## cubic lead diiodide (space group #227)
DD-RSH-CAM with spin-orbit coupling results
theoretical Eg: 3.0 eV
experiment: PbI2 (P-3m1): band gap = 2.6 eV (300 K)

## calcite-type AlBO3 (space group R-3c)
hybrid DFT (HSE06) results
theoretical Eg: 8.0 eV

## monoclinic BiNaO₂ (space group #15)
hybrid DFT (HSE06) results
theoretical Eg: 2.0 eV

## Na2Ca3AuSb3 (space group Amm2)
hybrid DFT (HSE06) results
theoretical Eg: 1.0 eV

## alpha-YSF (space group P4/nmm)
hybrid DFT (HSE06) results
theoretical Eg: 2.3 eV

## orthorhombic germanium(II) telluride (space group #36)
hybrid DFT (HSE06) results
theoretical Eg: 0.7 eV
experiment: GeTe (R3m): optical gap = 0.8 eV (crystalline, approximate absorption edge, probably Burstein-shifted above the true gap)

## monoclinic BiTlO₂ (space group #13)
hybrid DFT (HSE06) results
theoretical Eg: 2.6 eV

## tetragonal NiHfK₂As₂ (space group #115)
hybrid DFT (HSE06) results
theoretical Eg: 0.5 eV

## tetragonal Pb₂CsF₅ (space group #139)
hybrid DFT (HSE06) results
theoretical Eg: 4.8 eV

## AlRhO3 (space group C2/m)
DD-r²SCANH with spin-orbit coupling results
theoretical Eg: 3.9 eV

## orthorhombic Ca₃PN (space group #62)
r²SCAN+rVV10 results
theoretical Eg: 1.5 eV

## hexagonal CoScGe (space group #189)
DFT (r2SCAN) results
theoretical Eg: 0.0 eV

## Zr7Nb (space group P-6m2)
DFT (r2SCAN) results
theoretical Eg: 0.0 eV

## cubic CrNiCsI₆ (space group #216)
hybrid DFT (HSE06) results
theoretical Eg: 0.0 eV

## orthorhombic Te₂SeO₇ (space group #31)
G0W0 with spin-orbit coupling results
theoretical Eg: 5.2 eV

## cubic K₃SbTe₃ (space group #198)
hybrid DFT (HSE06) results
theoretical Eg: 2.4 eV

## cubic MoMgBa₂O₆ (space group #225)
hybrid DFT (HSE06) results
theoretical Eg: 3.5 eV
experiment: band gap = 2.7 eV (powder, diffuse reflectance)

## orthorhombic barium gallate (space group #40)
DFT (r2SCAN) results
theoretical Eg: 3.7 eV

## CsPdH4 (space group P4/mmm)
r²SCAN+rVV10 results
theoretical Eg: 0.0 eV

## tetragonal Cu₄NaP₂ (space group #136)
DFT (r2SCAN) results
theoretical Eg: 0.0 eV

## CaBe(CO3)2 (space group C2)
hybrid DFT (HSE06) results
theoretical Eg: 7.6 eV

## rhombohedral TlCN (space group #160)
DFT (r2SCAN) results
theoretical Eg: 2.8 eV

## monoclinic cadmium monochloride (space group #11)
r²SCAN+rVV10 results
theoretical Eg: 2.2 eV

## trigonal CdSrCs₂Br₆ (space group #164)
hybrid DFT (HSE06) results
theoretical Eg: 4.4 eV

## rock salt sodium fluoride
hybrid DFT (HSE06) results
theoretical Eg: 8.7 eV
experiment: band gap = 12.0 eV (298 K, approximate value)

## Y2CI2 (space group R-3m)
hybrid DFT (HSE06) results
theoretical Eg: 1.2 eV

## orthorhombic AsPS₄ (space group #20)
HSE06+D3 results
theoretical Eg: 2.8 eV

## orthorhombic HgNaSb (space group #62)
r²SCAN+rVV10 results
theoretical Eg: 0.7 eV

## triclinic Au₂CsF₇ (space group #1)
hybrid DFT (HSE06) results
theoretical Eg: 4.0 eV

## tetragonal HfSrLi₂F₈ (space group #82)
DD-r²SCANH with spin-orbit coupling results
theoretical Eg: 13.1 eV

## BaMgSn (space group P4/nmm)
DFT (LDA) results
theoretical Eg: 0.0 eV

## orthorhombic silver pertechnetate (space group #31)
DFT (r2SCAN) results
theoretical Eg: 1.9 eV